Simulation summary

Compound, Symmetry, Case, Method, Remark, Computed bandgap [eV], measured
MgMnF4, Cmmm, -, PBE, -, 2.42, -
CuCo2O3, P3m1, at a pressure of 16 GPa, PBEsol, -, 0.00, -
ordered Si0.5Ge0.5, P63/mmc, -, revPBE, -, 0.00, "Si0.5Ge0.5 (alloy, amorphous): optical gap 1.43 eV (film, hydrogenated a-Si,Ge:H, about 50 at.% Ge, magnetron sputtered, Tauc plot)"
ordered Ba0.75Sr0.25Te, Pm-3m, uniaxial [110] strain of -2%, HSE06@PBE, -, 2.09, -
SnWO5, Pmc21, +3% isotropic strain within the (100) plane, PBE, -, 2.03, -
HfSnSe4, P-3m1, -, r2SCAN+D3(BJ)-ATM, -, 0.59, -
MgZn2O3, P3m1, at a pressure of 12 GPa, PBE, -, 1.38, "MgZn2O3 (alloy, P63mc): band gap 3.99 eV (film, optical transmission)"
CdGeO3, R-3c, +2% isotropic strain within the (0001) plane, PBEsol, -, 0.81, -
RbLiSn2Cl6, P4/mmm, at a pressure of 3 GPa, PBE, -, 0.46, -
AlGaAs2, P-4m2, "+1.6% biaxial strain in the (001) plane, other dimensions held", HSE06@PBE, -, 1.56, -
LiAuSb, P4/nmm, -3% isotropic strain within the (100) plane, LDA, -, 0.00, -
MgZn3SSe3, Pm, -, PBEsol+D3(BJ), -, 1.49, -
ordered HgS0.5Se0.5, P3m1, "+1.5% uniaxial deformation along [0001], cell otherwise fixed", HSEsol, -, 0.00, -
PbBr2, P-3m1, -, rev-vdW-DF2, -, 2.32, "PbBr2 (Pnma): optical gap 3.93 eV (8 K, two-photon excitation spectroscopy)"
Li2TaNbO6, R-3, -, HSE06@PBE, -, 4.73, -
GaAl3O6, R3, -, AM05, -, 4.83, "GaAl3O6 (alloy, R-3c): band gap 7.88 eV (film, XPS energy-loss onset)"
HfNbCN, C2, -, r²SCAN, -, 0.00, -
SrPbTi2O6, P4/mmm, "-3% (001) biaxial strain, out-of-plane dimension fixed", HSE06, -, 3.07, Pb0.5Sr0.5TiO3 (alloy): optical gap 3.55 eV (film)
MgAl2S2Se2, I41md, "+3.6% (001) biaxial strain, out-of-plane dimension fixed", PBE, -, 1.82, -
CuAu-ordered Al0.5Ga0.5N, -, -, GW (G₀W₀@PBE), -, 4.07, -
WTa3SSe7, P3m1, -, rev-vdW-DF2, -, 0.00, -
TiPtSi, Pnma, -4.5% isotropic strain within the (001) plane, HSE06, -, 0.00, -
Li2ZnTiH8, P-1, -, PBE, -, 1.28, -
KCo2In9, P6/mmm, -3% isotropic strain within the (10-10) plane, r²SCAN, -, 0.00, -
MnNi, R-3m, -, r²SCAN, not the ground state; doubtful, 0.00, "MnNi (L1_0, P4/mmm): band gap 0 eV (a metal, no gap)"
VPtTe4, P2/m, +1.5% uniaxial strain along [001], PBE, -, 0.00, -
ordered Ge0.9Si0.1, I-4m2, -1.2% isotropic strain within the (001) plane, PBEsol, -, 0.22, -
AuGaSSe, R3m, -, PBE+D3(BJ), -, 0.00, -
MoFeCo3Cu3, P-4m2, -, LDA, -, 0.00, -
PbSrHf2O6, Amm2, -, HSE06@PBE, -, 4.95, -
NaMgSb, P4/nmm, -, PBEsol, -, 1.01, -
InNbO4, Cmmm, +2% isotropic strain within the (001) plane, HSE06@PBE, -, 3.89, -